First-principles data

Y12Bi3SbO28 [C2/m], pH: 7 | a Pourbaix diagram (r2SCAN, with tabulated energies of ions and oxides) | aqueous decomposition free energy ΔG<sub>pbx</sub> at 1.23 V and pH 7: 0.09 eV per atom | fraction of atoms, not counting oxygen and hydrogen, that pass into solution or the gas phase at pH 7 and a potential of 1.23 V: 75 % | volume ratio of oxygen-containing solid products to the parent phase at pH 7 and 1.23 V: 0.3
Pd<sub>6</sub>LaCa<sub>5</sub> [Cmmm, No. 65], pH: 7 | a Pourbaix diagram (r2SCAN, with tabulated energies of ions and oxides) | aqueous decomposition free energy ΔG<sub>pbx</sub> at 1.23 V and pH 7: 3.81 eV per atom | fraction of atoms, not counting oxygen and hydrogen, that pass into solution or the gas phase at pH 7 and a potential of 1.23 V: 50 % | volume ratio of oxygen-containing solid products to the parent phase at pH 7 and 1.23 V: 0.6
Ni<sub>3</sub>O<sub>8</sub> [R-3, No. 148], pH: 7 | a Pourbaix diagram (r2SCAN, with tabulated energies of ions and oxides) | aqueous decomposition free energy ΔG<sub>pbx</sub> at 1.23 V and pH 7: 0.31 eV per atom | fraction of atoms, not counting oxygen and hydrogen, that pass into solution or the gas phase at pH 7 and a potential of 1.23 V: 100 % | volume ratio of oxygen-containing solid products to the parent phase at pH 7 and 1.23 V: 0.0
Mo<sub>3</sub>Ti<sub>5</sub> [Pmm2, No. 25], pH: 7 | a Pourbaix diagram (r2SCAN, with tabulated energies of ions and oxides) | aqueous decomposition free energy ΔG<sub>pbx</sub> at 1.23 V and pH 7: 8.51 eV per atom | fraction of atoms, not counting oxygen and hydrogen, that pass into solution or the gas phase at pH 7 and a potential of 1.23 V: 38 % | volume ratio of oxygen-containing solid products to the parent phase at pH 7 and 1.23 V: 1.2